DFT results

Compound & Symmetry & System & Theory & Remark & Result & experimental value \\
\hline
Ti$_{2}$Ru$_{2}$Si & P$\bar{3}$m1 & - & r2SCAN & - & computed band gap 0.00 eV & - \\
W$_{3}$Sn$_{2}$ & P$\bar{3}$m1 & - & r2SCAN & - & formation energy 0.05 eV per atom & - \\
Nd$_{2}$PdGeRu$_{2}$O$_{12}$ & P312 & - & r2SCAN+rVV10 & 4f moments left out & magnetic moment 0.00 μB per atom & - \\
Sr$_{2}$RuO$_{5}$ & Cmce & - & r2SCAN & - & volume 13.2 Å³ per atom & - \\
Co$_{3}$Ag$_{3}$Sb$_{4}$ & P2$_{1}$/m & - & r2SCAN+rVV10 & - & volume 18.0 Å³ per atom & - \\
Mn$_{3}$RuGaSb$_{5}$ & P3m1 & - & r2SCAN+rVV10 & - & volume 22.0 Å³ per atom & - \\
CuNi$_{2}$PtO$_{5}$ & Cmmm & - & r2SCAN+U & the magnetic order is undecided & magnetic moment 0.00 μB per atom & - \\
CaCr$_{6}$Sn & P2$_{1}$/m & - & r2SCAN & - & density 5.57 g/cm³; energy above competing phases 63 meV/atom; cohesive energy 3.41 eV/atom; states at Fermi level 0.18 per eV per atom & - \\
FePtTe3 (iron platinum telluride) & Pc & - & r2SCAN & - & volume 27.8 Å³ per atom & - \\
CrGa & Pnma & - & r2SCAN & - & formation energy -0.05 eV per atom & - \\
δ-AlO(OH) & Pmn2$_{1}$ & - & the RPA on the volume (on r2SCAN's orbitals) & - & volume by the RPA 7.19 Å³ per atom & volume = 7.05 Å³/atom (diffraction) \\
Cu8Bi & P21/c & - & r2SCAN & - & formation energy 0.02 eV per atom & - \\
Ba23Ca17O40 & P3 & no spin & r2SCAN & - & volume 18.5 Å³ per atom & - \\
Co$_{3}$Zn$_{3}$Ge$_{4}$ & Im$\bar{3}$m & - & r2SCAN & the magnetic order is undecided & magnetic moment 0.01 μB per atom & - \\
TiNb2O4 & P1 & - & r2SCAN+U & - & largest atomic moment 1.12 μB; magnetisation 0.00 T & - \\
Ni4Pd4Cu & I4/mmm & - & PBEsol & the magnetic order is undecided & magnetic moment 0.40 μB per atom & - \\
beta-Li$_{3}$PO$_{4}$ & - & - & r2SCAN & - & volume 9.6 Å³ per atom & volume = 9.72 Å³/atom (diffraction) \\
Li$_{6}$ZnV$_{3}$O$_{3}$H$_{6}$F$_{23}$ & P3 & - & HSE06 & - & magnetic moment 0.00 μB per atom & - \\
TiTaFe4SnGe & P4/mmm & double counting: fixed, bands: pbesol, kelvin: 600 & PBEsol+DMFT at 600 K with a fixed double counting & - & magnetic ions' share of the states at the poorer edge of the gap by DMFT, taken as 0 if there is no gap or a wide band sets it 0.00 % & - \\
Ca$_{7}$Ni$_{13}$ & Cmcm & - & r2SCAN & - & volume 15.7 Å³ per atom & - \\
TaRe$_{2}$C$_{2}$ & P$\bar{3}$m1 & - & r2SCAN & - & computed band gap 0.00 eV & - \\
ordered Sn$_{0.8}$Si$_{0.2}$ & C2/c & - & r2SCAN & - & formation energy 0.08 eV per atom & - \\
Fe$_{3}$Rh$_{4}$ & C2/m & (311) slab & r2SCAN & - & surface energy 2.17 J/m² & - \\
Sc3AsSe6 & C2/c & - & r2SCAN+rVV10 & - & density 4.68 g/cm³; energy above competing phases 25 meV/atom; cohesive energy 4.68 eV/atom & - \\